DFT (PBEsol) run on cubic ordered Mg₀.₂₅Cd₀.₇₅S (space group No. 215), (001) biaxial strain, ε = -1.6% finished: volume = 23.9 Å³ per atom
SevenNet-0 (machine-learned potential) run on trigonal RbNaPtF₆ (space group No. 149) finished: volume = 19.3 Å³ per atom
HSE06 hybrid DFT run on orthorhombic W₃Ir₅ (space group No. 38) finished: volume = 14.5 Å³ per atom
HSE06 hybrid DFT run on tetragonal Zr₄PdHg (space group No. 123) finished: volume = 21.2 Å³ per atom
r2SCAN-L run on Co2HfSi2 (space group I4/mmm), +3% biaxial strain in the (100) plane finished: volume = 13.6 Å³ per atom
DFT (PBEsol) run on cubic MgYAuGa (space group No. 216), uniaxially strained by +1% along [110] finished: volume = 19.9 Å³ per atom
HSE06 hybrid DFT run on tetragonal Ag₂ZnTiTe₄ (space group No. 82) finished: volume = 31.1 Å³ per atom
OFR2 run on fluorite-type CoSi2 (space group Fm-3m), +1% biaxial strain in the (001) plane finished: volume = 12.6 Å³ per atom [lab value: unstrained CoSi2 (Fm-3m): volume 12.87 Å³/atom (diffraction)]